r2SCAN predicts that the (001) surface of BaGe2P2 [P42mc] (ending in Ba over 2 Ge, from the bulk band edges) has an electron affinity of 2.0 eV. r²SCAN+rVV10 with HSE06 band edges gives tellurium-site fluorine in ordered Cd0.5Zn0.5Te [Cm, monoclinic] (site 2a: 0.05 0 0.7) a transition level above valence band (+1/-1) of 0.97 eV and a transition level below conduction band (+1/-1) of 0.87 eV. r2SCAN gives Mn2GeS4 [Pnma] a volume of 20 Å³/atom. Experiment gives it a volume of 20.55 Å³/atom (diffraction). HSE06 gives the (001) surface of α-V2Zn2O7 (top layer Zn, then O, from the bulk band edges) an electron affinity of 3.8 eV. r2SCAN predicts that the (100) surface of PtMgSr [Pnma, orthorhombic] (top layer Sr, then Mg) has a surface energy of 0.8 J/m2. r²SCAN+rVV10 with HSE06 band edges predicts that Sr vacancy in Sr3TeS2 [Immm] (site 4i at 0 0 0.32) (remark: further charges may be stable) has a unpaired electrons (charge +2) of 0.00, a unpaired electrons (charge -1) of 1 and a unpaired electrons (charge -2) of 0.00. r2SCAN gives the (111) surface of normal spinel TiMg2O4 (top layer half a plane of Mg, then 4 O) a filled surface states above valence top of 0.21 eV, an empty surface states below conduction bottom of 1.05 eV and a tensile surface stress averaged over directions of -3.7 N/m. r2SCAN predicts that the (101) surface of NaHF2 [Pnnm, orthorhombic] (top layer F, then NaH, from the bulk band edges) has an electron affinity of 0.8 eV. r²SCAN+rVV10 with HSE06 band edges predicts that selenium-site nitrogen in Al2SrSe4 [Cccm, orthorhombic] (8l site at (0.24, 0.92, 0)) has an emission width at 300 K (electron capture at charge 0) of 0.60 eV. r²SCAN with HSE06 band edges gives tin-site vanadium in SnCuEr3S7 [P63, hexagonal] a zero phonon line (electron capture at charge 0) of 1.26 eV, a relaxation energy (electron capture at charge 0) of 0.41 eV, a mean phonon energy (electron capture at charge 0) of 35 meV, a lower bound on the Huang Rhys factor (electron capture at charge 0) of 11.6, a classical barrier to nonradiative capture (electron capture at charge 0) of 0.44 eV and an emission peak if radiative (electron capture at charge 0) of 0.85 eV. r2SCAN predicts that the (110) surface of W3Fe3N [Fd-3m] (ending in 2 W over FeN and, on the other side, ending in Fe over W2Fe3N) has a mean surface energy of 2.79 J/m² and a mean tensile surface stress averaged over directions of 2.8 N/m. r²SCAN+U predicts that the (10-12) surface of Ba3Cr2WO9 [P63/mmc] (ending in Ba (out of BaO2) over half a plane of Ba, 2 O (out of BaO2), Cr, 2 O, O, Ba, Cr2W2O8, Ba, O, 2 O, Cr and BaO2) has a surface energy of 1.3 J/m2. DD-RSH-CAM predicts that a hydrogen interstitial defect in Ti4BaO9 [Pmmn, orthorhombic] has a transition level above valence band (+1/0) of 4.08 eV and a transition level below conduction band (+1/0) of 1.59 eV. r2SCAN predicts that the (001) surface of AlAuTa2 [I4/mmm, tetragonal] (top layer AuAl, then 2 Ta and, on the other side, top layer 2 Ta, then AuAl) has a mean surface energy of 2.46 J/m² and a mean tensile surface stress averaged over directions of 2.3 N/m. r²SCAN+rVV10 with HSE06 band edges predicts that a hydrogen interstitial defect in In2Ag2SeS3 [C2, monoclinic] (Δμ at the growth limit of lowest defect ΔHf) has a formation energy with Fermi level in mid gap of 1.08 eV. r2SCAN gives the (101) surface of SrCr2As2 [I4/mmm] (ending in half a plane of Sr over Cr) a moment within spheres of topmost atoms (Cr) of 3.29 μB.